DFT results

At the r²SCAN0 level, rock-salt LaS [Fm-3m] (remark: the same as without the splitting, since it is a metal in r²SCAN0) shows a highest phonon at Γ with LO-TO splitting of 267 cm⁻¹.

According to r²SCAN+rVV10, tetragonal BiOBr has a lattice constant a of 3.919 Å and a lattice constant c of 8.161 Å. In the lab, BiOBr (P4/nmm) shows a = 3.92, c = 8.09 Å (PbFCl type).

According to MS2, monoclinic Ba2TiO4 has a volume of 17.7 Å³ per atom. Experiment gives it a volume of 17.61 Å³/atom (diffraction).

At the AM05 level, inverse Heusler Fe2CoGa shows a lattice constant a of 5.632 Å.

According to PET-MAD, Reuss's bound at 300 K, on a structure that the potential relaxed and DFT didn't, C15 ZrMo2 [Fd-3m] has a bulk modulus of 135 GPa. Experimentally, ZrMo2 (Fd-3m) has a bulk modulus of 200.4 GPa.

At the AM05 level, HoIr [Pm-3m] shows a formation energy of -0.77 eV per atom. Experiment gives HoIr (Pm-3m) a formation enthalpy of -161 kJ/mol (298 K, high temperature calorimetry).

At the PBE0 level, Mn4Nb2O9 [P-3c1] shows a static dielectric constant of 18.5. Experiment gives it a static permittivity of 16 (at microwave frequency).

At the PBE+U level, HoMnO3 [P63cm] shows an isotropic shear modulus of 61.6 GPa, an isotropic Young's modulus of 162 GPa, an isotropic Poisson's ratio of 0.317, an elastic constant C11 of 196 GPa, an elastic constant C12 of 114 GPa and an elastic constant C13 of 111 GPa.

At the MS2 level, OsSe2 [Pa-3] shows a lattice constant a of 5.935 Å. Experimentally, it has a = 5.93 Å (C2 (pyrite type)).

At the AM05 level, NaIn(TeO3)2 [Pbca] shows a lattice constant a of 8.220 Å, a lattice constant b of 13.695 Å and a lattice constant c of 10.759 Å. In experiments on it, a = 8.265, b = 13.568, c = 10.673 Å (298 K, diffraction, on the paper's own axes).

At the r²SCAN0 level, Li3N [P6/mmm] (on the r2SCAN structure) shows a calculated band gap of 2.94 eV. As measured, it has a band gap of 2.2 eV (300 K).

At the optB86b-vdW level, C15 ZrV2 [Fd-3m] shows a volume of 16.2 Å³ per atom. As measured, it has a volume of 17.01 Å³/atom (diffraction).

At the HSE06+D3 level, layered LiCoO2 [R-3m] shows a formation energy of -1.79 eV per atom. In the lab, LiCoO2 (R-3m) shows a formation enthalpy of -679.6 kJ/mol (powder, 300 K).

According to RPBE, Eu3In2P4 [Pnnm] has a net magnetic moment of 2.33 μB per atom.

According to TASK, ilmenite FeTiO3 [R-3] (on the r2SCAN+U structure) has a calculated band gap of 0.45 eV.

According to r²SCAN+rVV10, zircon (ZrSiO4) has an isotropic shear modulus of 108 GPa, an isotropic Young's modulus of 279 GPa, an isotropic Poisson's ratio of 0.299, an elastic constant C11 of 430 GPa, an elastic constant C12 of 69.4 GPa and an elastic constant C13 of 156 GPa. In the lab, it shows a shear modulus of 98.5 GPa (zircon, 293 K, resonant ultrasound spectroscopy), a Young's modulus of 195 GPa (zircon, ceramic, 298 K, monolithic, average of four samples, flexure load-deflection), a Poisson's ratio of 0.25 (zircon, 298 K), a C11 of 424.3 GPa (zircon, single crystal, 298 K, nonmetamict), a C12 of 69.2 GPa (zircon) and a C13 of 149.5 GPa (ultrasonic pulse superposition and phase comparison).

According to MACE-MPA-0 (a learned potential that was trained on PBE), at its own relaxed structure and not DFT's, B2 RuGa [Pm-3m] has a formation energy of -0.30 eV per atom. In the lab, it shows a formation enthalpy of -70.8 kJ/mol, or -0.3669 eV/atom (powder, high-temperature direct synthesis calorimetry).

According to r²SCANh, α-BaZn2As2 has a calculated least direct gap of 0.95 eV.

At the PBE0 level, Hf3Ge2 [P4/mbm] shows a lattice constant a of 7.119 Å and a lattice constant c of 3.715 Å. Experimentally, it has a = 7.06, c = 3.72 Å (U3Si2 type).

According to DFT (r2SCAN), In2Te3 [Imm2] (on the r2SCAN+D4 structure) (remark: of the electrons alone, at long wavelengths) has a refractive index of 3.00 and a birefringence of 0.00127.

According to r²SCAN+D3, barite (BaSO4) has a bulk modulus of 61 GPa. When it is measured, the bulk modulus is 53 GPa (barite, isotropic polycrystalline average).

According to B3LYP, scheelite ZrGeO4 has an elastic constant C33 of 290 GPa, an elastic constant C44 of 75.9 GPa and an elastic constant C66 of 115 GPa.

According to r²SCAN+D3, half-Heusler MnPtSn [F-43m] (remark: D3 may have made this false) has a volume of 19.6 Å³ per atom. In experiments on MnPtSn (F-43m), the volume is 20.48 Å³/atom (diffraction).

According to r²SCAN+D3, bcc Nb has a net magnetic moment of 0.00 μB per atom.